Simulation summary

PBEsol predicts that Li$_{3}$Nb$_{2}$VCo$_{3}$Al$_{3}$ (space group No. 44) has an average volume per atom of 12.4 Å³/atom. PBEsol predicts that CuAlS2 (space group C2) has a K$_{0}$ of 31 GPa. When CuAlS2 (I-42d) is measured, the bulk modulus is 99 GPa (300 K, X-ray diffraction under pressure). HSEsol gives CrAu$_{8}$ (space group No. 139) a magnetization M of 0.50 μ_B/atom. v2-sregTM predicts that Zr$_{3}$Sn (space group No. 194) has a density of states N(E) averaged over approximately E$_{F}$ ± 0.2 eV of 0.849 states/eV per atom. PBEsol predicts that Ta2Nb2CN (space group P3m1) has an ab-plane ρ × λ of 12.31 10⁻¹⁶ Ω m², a ρλ product along [001] of 10.25 10⁻¹⁶ Ω m², a Poisson's ratio (Hill) of 0.291, a longitudinal wave velocity of the polycrystalline aggregate of 6.049 km s⁻¹, a transverse acoustic velocity v$_{T}$ in polycrystalline form of 3.285 km s⁻¹ and a θ$_{D}$ from elastic constants of 458.1 K. PBEsol gives Cs$_{2}$Mg$_{4}$Se$_{3}$S (space group No. 38) a calculated band gap E$_{g}$ of 0.00 eV. DD-r2SCANH predicts that KAgZn$_{3}$O$_{4}$ (space group No. 8) (+1.6% biaxial strain in the (010) plane) has a calculated lowest direct band-gap energy E$_{dir}$ of 2.366 eV. r2SCAN predicts that KLi$_{2}$VO$_{4}$ (space group No. 121) (remark: doubtful) has a direction-averaged hole mass m$_{h}$ (harmonic mean) of 2.908 mₑ.